Simulation summary

Calculations on ZrSi$_{2}$Ge$_{3}$ (P3m1, #156) with HSE yield an average volume per atom of 23.8 A^3/atom. With rVV10, we obtain for Sn$_{2}$ZrS$_{2}$Se$_{4}$ (C2/m, #12) an average volume per atom of 25.9 A^3/atom. With r²SCAN, we obtain for RuHfSc$_{4}$ (P4/mmm, #123) an average volume per atom of 21.9 A^3/atom. Calculations on Zn$_{3}$Cd$_{3}$S$_{5}$Se (P3m1, #156) with GGA-PBEsol yield a CBM effective mass of 0.13 mₑ. Calculations on Ti$_{2}$CaSrF$_{10}$ (C2, #5) with SevenNet-0+D3(BJ) (machine-learned potential) yield a bulk modulus B of 64 GPa. With PBEsol+D3(BJ), we obtain for Sn (Pm-3n) an average volume per atom of 25.6 A^3/atom. Measurements on Sn (I41/amd) find a volume of 27.05 Å³/atom (diffraction). With r2SCAN+D3(BJ)-ATM, we obtain for LuLiSiCO$_{6}$ (R3, #146) a static dielectric constant of 10.0. With r2SCAN0, we obtain for K2Na2SeTe (P4mm) a theoretical band-gap energy of 3.76 eV.